We ran r²SCAN on Al2PTaO8 (#65) and found that its volume per atom is 9.1 Å^3/atom.
We ran PBEsol on MgHg3Zn2S2Se4 (#1) and found that its volume per atom is 24.8 Å^3/atom.
When the cesium rubidium telluride CsRbTe (#216) is calculated with r²SCAN, the volume per atom is 56.3 Å^3/atom.
We ran r²SCAN+rVV10+SOC on Ti3Si4C7 (#160) and found that its volume per atom is 11.4 Å^3/atom.
We ran r²SCAN on the gold scandium fluoride Au2ScF5 (#71) (at 6 GPa) and found that its volume per atom is 13.6 Å^3/atom.
We ran LDA on CSi3 (#10) and found that its volume per atom is 13.3 Å^3/atom.
We ran HSE06 on the Ti-Ni-Cu-In compound TiNiCuIn (#216) and found that its volume per atom is 14.4 Å^3/atom.
Experimentally, Nb3Pt (Pm-3n) has a volume of 17.13 Å³/atom (diffraction). When A15 Nb3Pt (Pm-3n) is calculated with PBEsol, the volume per atom is 16.9 Å^3/atom.
When In3Al2AsSb4 (#160) is calculated with PBEsol, the volume per atom is 31.0 Å^3/atom.
We ran optB86b-vdW on Ta6NiPt3 (Amm2) and found that its volume per atom is 16.5 Å^3/atom.
When the silver indium aluminum selenide AgIn4AlSe8 (#111) is calculated with r²SCAN, the volume per atom is 28.5 Å^3/atom.
We ran HSE06+D3(BJ) on ZrMoS4 (Pmmn) (+3.6% uniaxial strain along [100]) and found that its volume per atom is 19.0 Å^3/atom.
We ran HSE06 on the Mn-Ga compound MnGa4 (#229) (+1% biaxial strain in the (111) plane) and found that its volume per atom is 18.5 Å^3/atom.
We ran HSE06 on AcLaTl2Se2S2 (#10) and found that its volume per atom is 32.1 Å^3/atom.
We ran r²SCAN on the Ti-Ru-Pt compound Ti3Ru4Pt (#47) and found that its volume per atom is 14.5 Å^3/atom.
When Co4Si3Ge5 (#215) is calculated with PBEsol, the volume per atom is 13.8 Å^3/atom.
We ran SevenNet-0 (machine-learned potential) on the Ta-V-Ni compound TaVNi6 (#65) and found that its volume per atom is 11.8 Å^3/atom.
As measured, Cu2Sb (P4/nmm) has a volume of 16.28 Å³/atom (diffraction). When Cu2Sb (Fm-3m) is calculated with OFR2, the volume per atom is 17.8 Å^3/atom.
When the Sc-Au-Ga compound Sc2AuGa3 (#156) is calculated with HSE06, the volume per atom is 18.4 Å^3/atom.
When the In-Mg-Bi compound InMgBi (#216) (at 3 GPa) is calculated with HSE03, the volume per atom is 29.0 Å^3/atom.
When Ga2Al2P3Sb (#5) (at 6 GPa) is calculated with HSE06, the volume per atom is 20.9 Å^3/atom.
We ran TPSS on PtAu3 (P4/mmm) and found that its volume per atom is 16.9 Å^3/atom.
We ran rigid-ion Morse (force field) on the magnesium zinc oxide MgZnO2 (#187) (at 3 GPa) and found that its volume per atom is 10.8 Å^3/atom.
When the gallium nitride Ga2N (#186) is calculated with r²SCAN+SOC, the volume per atom is 12.4 Å^3/atom.